First-principles data

optB88-vdW predicts that cubic KTaO$_3$ (Pm$\bar{3}$m, No. 221) has an aggregate shear modulus of 127 GPa, an aggregate Young's modulus of 313 GPa, an effective isotropic Poisson ratio of 0.235, a C$_{11}$ of 436 GPa, a C$_{12}$ of 77.2 GPa and a C$_{13}$ of 77.2 GPa. When KTaO3 (Pm-3m) is measured, the shear modulus is 124 GPa, the Young's modulus is 316 GPa, the Poisson's ratio is 0.27, the C11 is 434.4 GPa (cubic perovskite, single crystal, Brillouin scattering) and the C12 is 102.7 GPa (cubic perovskite, single crystal, Brillouin scattering).